First-principles data

compound & symmetry & case & method & result & measured \\
\hline
LaAgTa2O7 & I-4m2, #119 & -2% uniaxial strain along [110] & optB88-vdW & electron effective mass 0.51 mₑ & - \\
Mg2SnSiO6 & R3, #146 & - & MACE-MPA-0 (machine-learned potential) & B0 155 GPa & - \\
Cd3F2Br2Cl2 & Fmmm, #69 & -1% uniaxial strain along [001] & PBE & theoretical energy gap 2.13 eV & - \\
SnC2O6 & C222, #21 & - & PBE & mean atomic volume 12.3 Å^3/atom & - \\
In7GaTeSe7 & P3m1, #156 & +1.5% shear strain between [11-20] and [1-100] & PET-MAD-S 1.6+D3(BJ) (machine-learned potential) & elastic strain energy 0.513 meV/atom; shear stress τ 0.361 GPa & - \\
Ta2Se5 & Cmmm, #65 & - & PBEsol & N(E) within ~0.2 eV of EF 0.582 states/eV per atom & - \\
TiTa2Nb2Ru5 & P4/mmm, #123 & +1.5% biaxial strain in the (001) plane & r2SCAN & theoretical energy gap 0.00 eV & - \\
Sc2In3AlN6 & Fmmm, #69 & +0.75% shear strain between [010] and [001] & PBE & elastic strain energy 0.289 meV/atom; shear stress τ 1.038 GPa & - \\
Hg2Zn2Sb2BrCl & P3m1, #156 & - & PET-OMAD-S (machine-learned potential) & mean atomic volume 30.0 Å^3/atom & - \\
AlN & - & - & PET-MAD-S 1.6 (machine-learned potential) & mean atomic volume 10.4 Å^3/atom & volume 10.43 Å³/atom (diffraction) \\
InGa5N6 & P31m, #157 & +1% biaxial strain in the (10-10) plane & PBEsol & electron effective mass 0.13 mₑ & - \\
ordered Ge0.125Si0.875 & Amm2, #38 & +1% uniaxial strain along [001], other dimensions held & Tersoff (force field) & wavenumber of the lowest-lying optical phonon at the Brillouin zone centre (negative if imaginary) 137.0 cm⁻¹ & - \\